Computed values

| formula | symmetry | system | method | remark | result | measured |
|---|---|---|---|---|---|---|
| FeCoPt4Ni6 | Immm | - | r2SCAN | - | ρ 13.83 g/cm³; avg. NN distance rNN 2.546 Å; lattice parameter along the a axis 3.720 Å; cell length b 7.295 Å; c-axis length 11.04 Å; mean Pt–neighbor distance (12 nearest neighbors) 2.619 Å | - |
| Rh8In(1 0 0) slab | I4/mmm | 8.1 Å slab | LDA | - | electronic DOS in a window of about ±0.2 eV centered on the Fermi energy 1.753 states/eV per atom | - |
| In6P2AsSb3 | Pm | neutral Sb-on-In antisite (site 1 of 6), 24-atom cell | r2SCAN | - | average outward relaxation of the first-neighbor shell around the defect 0.080 Å; maximum host-atom displacement 0.180 Å | - |
| CaPtCuGa2 | I-4m2 | (100) surface, 8.2 Å film | BEEF-vdW | - | workfunction 3.85 eV | - |
| Ba2Pd6SnSb | C2/m | neutral Ba vacancy, 30-atom cell, from the pure elements | PBEsol | - | ΔEf 4.09 eV | - |
| AgAlTe2 | I-42d | Ga substituting for Ag, 1 in 8 | r2SCAN | - | ΔE_sub 1.19 eV | - |
| Zn2Sn2As2PSb | P1 | - | HSE06 | - | theoretical band gap 0.69 eV | - |
| Sc2TiGa9 | P4/mmm | - | HSE06 | - | electronic DOS in a window of about ±0.4 eV centered on the Fermi energy 0.331 states/eV per atom | - |
| MgSc4Al5(1 1 0) slab | P4/mmm | 8.9 Å slab | r2SCAN | - | electronic DOS in a window of about ±0.2 eV centered on the Fermi energy 0.662 states/eV per atom | - |
| SrCaY4S8 | R3m | neutral yttrium vacancy defect (Vac_Y) (4-fold site), 28-atom host supercell | r²SCAN+rVV10 | doubtful: the cells may differ in a second way, such as a distortion that only some of them made, so their differences needn't come from the stated change | total magnetic moment per cell 1 μ_B; highest spin moment of any atom 0.468 μ_B | - |
| Rh4As4Te3Se | R3 | - | r2SCAN | - | CBM effective mass 0.41 m₀ | - |
| BaMo2F8(0 1 0) slab | Immm | 4.2 Å slab | WC | not the ground state | ionisation energy 4.73 eV | - |
| Mg2FeGa3(10-10) slab | P63/mmc | 9.0 Å slab | HSE03 | - | theoretical band gap 0.00 eV | - |
| LaCu2GaGe(1 0 0) slab | P4/nmm | 8.4 Å slab | HISS | - | workfunction 4.09 eV | - |
| antifluorite Mg2Ge(1 1 1) slab | Fm-3m | 3.7 Å slab | PBEsol+D3(BJ) | - | theoretical band gap 0.72 eV | bulk Mg2Ge (Fm-3m): band gap = 0.57 eV (optical indirect gap) |
| two-layer pseudowollastonite (CaSiO3) | - | bismuth-on-silicon substitution (Bi_Si) (site 1 of 2), 1/6 substitution | evGW0@r²SCAN | doubtful | theoretical maximum bandgap in the neighbourhood of the Fermi energy 3.676 eV | - |
| Ti5Sb3 | P63/mcm | - | HSE06 | - | electronic DOS in a window of about ±0.4 eV centered on the Fermi energy 0.464 states/eV per atom; spin polarisation of the electronic states near the Fermi level 9.07 %; highest spin moment of any atom 0.653 μ_B | - |
| Rb2ReBr6 | Fm-3m | neutral Re interstitial, 36-atom cell | r2SCAN | not the ground state | total magnetic moment per cell 9 μ_B; highest spin moment of any atom 2.172 μ_B | - |
| Sc6SiSe3S2 | C2/m | (010) surface, 16.8 Å film | PBEsol | - | surface energy per unit area 1.08 J m-2 | - |
| Tl4SSe(0 1 0) slab | C2/m | 4.4 Å slab | HSE06 | - | theoretical band gap 1.71 eV | - |
| Sr5Mg4Zn | P4/mmm | - | MACE-MPA-0 (machine-learned potential) | - | ΔEf -0.08 eV per atom | - |
| Rh7Ni | Fm-3m | neutral rhodium vacancy defect (Vac_Rh) (next to 2 Ni and 10 Rh), 32-atom host supercell | PBEsol | doubtful | total magnetic moment per cell 6.275 μ_B | - |
| B3AlNAs2P | Amm2 | - | HSE06 | - | CBM effective mass 0.32 m₀ | - |
| MgZr2Sn | I4/mmm | - | MACE-MPA-0 (machine-learned potential) | - | C44 75.03 GPa; Poisson's ratio (Hill) 0.301; longitudinal sound speed in the polycrystalline material 4.987 km/s; isotropic aggregate VS 2.660 km/s; Debye temperature from elastic wave velocities 317.4 K | - |
| SrPt2In3(1 1 0) slab | Cmcm | 13.5 Å slab | HSE06 | doubtful: it includes the strain energy of another functional's geometry | surface energy per unit area 0.88 J m-2 | - |
| Co2PtPd(1 1 0) slab | P4/mmm | 7.5 Å slab | PBEsol | - | magnetic moment per atom 1.18 μ_B/atom | - |
| Mn2Pd6Ag | C2/m | - | PET-OMat-S (machine-learned potential) | not the ground state | frequency of the lowest Γ-point optical mode (negative values denote imaginary frequencies) 64.24 1/cm | - |
| Nb5WC3 | P3m1 | chromium-on-tungsten substitution (Cr_W), 1/4 substitution | HSE06 | - | ΔE_sub 1.65 eV | - |
| hexagonal Co3N | - | bromine-on-nitrogen substitution (Br_N), 1/6 substitution | PBEsol | - | electronic DOS in a window of about ±0.4 eV centered on the Fermi energy 1.282 states/eV per atom; spin polarisation of the electronic states near the Fermi level -47.29 %; total magnetic moment per cell 16.94 μ_B; highest spin moment of any atom 1.045 μ_B | - |
| Nb2AlC MAX phase | P63/mmc | bismuth-on-niobium substitution (Bi_Nb), 1/16 substitution | rev-vdW-DF2 | - | electronic DOS in a window of about ±0.4 eV centered on the Fermi energy 0.414 states/eV per atom | - |
| BaSi2 | Pnma | oxygen-on-silicon substitution (O_Si) (site 2 of 3), 1/16 substitution | optB88-vdW | - | theoretical maximum bandgap in the neighbourhood of the Fermi energy 0.629 eV; theoretical electronic gap between occupied and empty levels 0.000 eV | undoped BaSi2 (Pnma): band gap = 1.3 eV |
| HfNi2As2 | P-3m1 | - | r2SCAN | - | electronic DOS in a window of about ±0.4 eV centered on the Fermi energy 0.583 states/eV per atom | - |